First-principles data

crystal, space group, system, functional, remark, result, expt.
CaCN2, R-3m, sheared by +3% between the [0001] and [1-100] axes, DFT-PBE, -, low-frequency dielectric constant 8.4, -
AgNi2Sn, Fm-3m, -, DFT-PBEsol, -, calculated density 10.14 g cm⁻³; average nearest-neighbor distance 2.635 Å; length of lattice vector a 6.085 Å; average nearest-neighbor distance at the 8-coordinate Ag site 2.635 Å, -
Hg2Zn3SeTe4, Imm2, +1.5% biaxial strain parallel to (001), PET-OMat-S (machine-learned potential), -, volume 31.5 Å³/atom, -
RhCo2, P-6m2, -, DFT-PBE, -, enthalpy of formation 0.05 eV per atom, -
Ba2SrTi3O9, P3m1, -, MACE-MPA-0 (machine-learned potential), -, bulk elastic modulus 112 GPa, -
LaB6, Pm-3m, sheared by +1.5% between the [110] and [001] axes, rev-vdW-DF2, -, DOS near EF (about ±0.2 eV) 0.136 states/eV per atom; strain energy 0.707 meV per atom; shearing stress 1.435 GPa, -
FeCo3Pt2, P3m1, -, EAM (force field), -, bulk elastic modulus 198 GPa, -
Sr2HfTaO6, P4/mcc, -, DFT-PBE, -, DOS near EF (about ±0.4 eV) 0.229 states/eV per atom, -
NbWS4, -, "ultrathin sheet, lattice parameters set to NbWSe4 values", DFT-PBE, -, DOS near EF (about ±0.2 eV) 0.382 states/eV per atom, -
Ba2ZrTiO6, P4mm, "under biaxial strain of -3% in the (110) plane, other dimensions fixed", DFT-PBEsol, without LO-TO splitting, highest optical phonon frequency at Γ 824 cm⁻¹, -
β-InSe, P63/mmc, -, DFT (LDA), -, computed energy band gap 0.28 eV, "band gap = 1.34 eV (as the energy of the lowest free exciton, at 17 K, by optical absorption, on a single crystal)"
orthorhombic GeSe, -, -, GW (G0W0 from PBE), -, computed min. direct gap 1.201 eV, "smallest direct gap = 1.15 eV (single crystal, room-temperature absorption)"
Ba2Cu2PSb, P-6m2, +2% biaxial strain in the (0001) plane, DFT-PBEsol, doubtful, DOS near EF (about ±0.2 eV) 0.175 states/eV per atom, -
LaScCO, R3m, -, MACE-MPA-0 (machine-learned potential), -, elastic stiffness constant C44 57.90 GPa; Poisson's ratio (Hill) 0.266; vL (polycrystal) 5.829 km s⁻¹; polycrystalline transverse sound velocity 3.292 km s⁻¹; θD from elastic constants 439.3 K, -
In4Al2P3Sb3, Cm, lattice parameters set to In4Al2P3As3 values, DFT-PBEsol, -, average nearest-neighbor distance 2.471 Å; average nearest-neighbor distance at the 4-coordinate Sb site 2.631 Å, -
fcc Co, -, -, WC, doubtful, DOS near EF (about ±0.4 eV) 2.261 states/eV per atom, -